[rigid-ion Morse (force field)] Mg3ZnO4 [Pm-3m]: atomic volume = 9 Å3/atom
[PBEsol] RhLi [P6̄m2]: atomic volume = 13 Å3/atom
[PBEsol] AlY₂LaO₆ [Cmc2₁]: atomic volume = 14 Å3/atom
[r2SCAN+D3(BJ)] Sn₂ZrS₆ [C2/m]: atomic volume = 23 Å3/atom
[optB88-vdW] In₂B₃AlAs₆ [Cm]: atomic volume = 20 Å3/atom
[r2SCAN] Cd₂MgS₃ [Cm]: atomic volume = 24 Å3/atom
[PET-MAD-S 1.6+D3(BJ) (machine-learned potential)] KRb5F6 [C2/m]: atomic volume = 21 Å3/atom
[PBEsol] HfGe₂SiO₈ [Pmmm]: atomic volume = 10 Å3/atom
[PBE+D3(BJ)] TiWSe₄ [Pmma]: atomic volume = 20 Å3/atom
[PBEsol] ε-Ti2N [P42/mnm]: atomic volume = 12 Å3/atom; vs experimental value: volume = 12.37 Å³/atom (diffraction)
[PBEsol+D3(BJ)-ATM] ordered Al₀.₂₅Ga₀.₇₅N [P4̄3m]: atomic volume = 11 Å3/atom
[PBE] Cd₃MgSe₂Te₂ [P3m1]: atomic volume = 32 Å3/atom
[LDA] AlScYN₃ [P2/m]: atomic volume = 11 Å3/atom
[PBE] AlGaInScS₆ [R3]: atomic volume = 20 Å3/atom
[PBEsol] SnZrNb₂O₈ [I4̄2m]: atomic volume = 11 Å3/atom
[PBE+D3(BJ)] MoW₂S₃Se₃ [Cm]: atomic volume = 19 Å3/atom